compound  symmetry  system  theory  remark  result  lab value
AlGaNP  #160  at 2 GPa  r2SCAN  without LO-TO splitting  highest optical phonon frequency at Γ 694 cm⁻¹  -
WTa2Zr  #123  -  PBEsol  -  mass per unit volume 14.60 g/cm³; mean distance to the closest neighbouring atom 2.817 Å; lattice constant a 3.236 Å; c lattice constant 6.919 Å; average of the 13 shortest interatomic distances from the Ta site 3.001 Å  -
Pt2Ni2W  #12  -  BEEF-vdW  -  average DOS within approximately ±0.4 eV of the Fermi level 0.934 states/eV per atom; ω_max(Γ) of the simulation cell 212.9 cm⁻¹  -
BaMg3Te4  P63/mmc  -  PBEsol  -  directional harmonic mean hole mass ⟨1/mh*⟩⁻¹ 0.252 mₑ; G_Hill 24.79 GPa; Young's modulus E in the Hill approximation 62.58 GPa; stiffness matrix element C11 71.81 GPa; stiffness matrix element C12 28.37 GPa  -
MgCd3Te4  P3m1  -1% uniaxial strain along [1-100]  HSE06  without LO-TO splitting  highest optical phonon frequency at Γ 259 cm⁻¹  -
Na4BaSb2  R-3m  -  PBEsol  -  computed band gap 0.79 eV  -
AlB4N5  #119  -  r2SCAN  -  static dielectric constant 8.5  -
Sr6AgN  C2/m  -  PBEsol  -  computed band gap 0.00 eV  -
LaSrPTe  #160  -  r2SCAN  -  mean high-frequency relative permittivity 7.797; long-wavelength index of refraction (isotropic average) 2.792  -
KCuCl2  I-42d  +0.75% biaxial strain in the (001) plane  PBEsol+D3(BJ)  -  computed lowest direct band-gap energy E_dir 1.026 eV  -
ZnCo2V  #123  +3% shear strain between [110] and [001]  PET-OMat-S (machine-learned potential)  -  lowest optical phonon frequency at Γ (imaginary shown as negative) 168.6 cm⁻¹  -
SrBaSe2O6  #148  +1.5% uniaxial strain along [1-100], other dimensions held  PBEsol  -  E_strained − E_unstrained 1.252 meV/atom; axial stress under uniaxial loading (tensile positive) 1.505 GPa  -
ZnAg2SiSeS3  #1  -  r2SCAN  -  computed band gap 1.92 eV  -
Cu2CaGeS2Te2  Fmm2  -  optB88-vdW  doubtful: it includes the strain energy of another functional's geometry  E_f -0.64 eV atom⁻¹  -
GaAl2P3  #146  -  r2SCAN  -  volume 20.5 Å³ per atom  -
BaSrSbCl  R3m  -  r2SCAN  -  lowest optical phonon frequency at Γ (imaginary shown as negative) 73.33 cm⁻¹  -
BiTl2YSe4  #10  -  r2SCAN  -  mean interatomic distance between selenium and its 6 nearest neighbouring atoms 3.116 Å  -
Zn2Ba3Sb4  #12  -  PBEsol  -  volume 32.2 Å³ per atom  -
Sn2S3Te  #164  -  SevenNet-0+D3(BJ) (machine-learned potential)  without LO-TO splitting  highest optical phonon frequency at Γ 265 cm⁻¹  -
SnSiO4  #113  -  LDA  -  computed band gap 2.11 eV  -
CdZnSrF6  #149  -  SOGGA  -  bulk elastic modulus 67 GPa  -
MgCdZn2S4  Cm  +1.6% biaxial strain in the (001) plane  r2SCAN  -  volume 22.0 Å³ per atom  -
Mo2AlInO8  #164  -  LDA  -  computed band gap 3.28 eV  -
La3CuGeSe7  P63  -  r2SCAN  -  E_f -1.64 eV atom⁻¹  -
CuAgK2Te2  #187  -  r2SCAN  -  E_f -0.71 eV atom⁻¹  -
Ga2Pt4Ca3Sr  #5  -  PBEsol  -  volume 21.3 Å³ per atom  -
ilmenite-type MgGeO3  #148  -1% uniaxial strain along [0001]  r2SCAN0  -  computed band gap 7.20 eV  unstrained MgGeO3 (Pbca): optical gap 5.68 eV (polycrystal, 295 K, diffuse reflectance)
Zn4PdPt2  #139  -  BEEF-vdW  -  volume 16.4 Å³ per atom  -
TaFeF6  #225  +2% uniaxial strain along [001], other dimensions held  r2SCAN+rVV10  -  net magnetization 0.38 μ_B/atom  -
Ga9NAs8  #157  +2.4% biaxial strain in the (10-10) plane  r2SCAN+rVV10  -  E_strained − E_unstrained 12.41 meV/atom; average of the two in-plane principal stresses (tension taken as positive) 3.898 GPa  -
Mo4NiNb3  #123  -  PBEsol  -  bulk elastic modulus 235 GPa  -
Sc2SiTe  #166  +1% biaxial strain in the (10-10) plane  r2SCAN  -  volume 23.5 Å³ per atom  -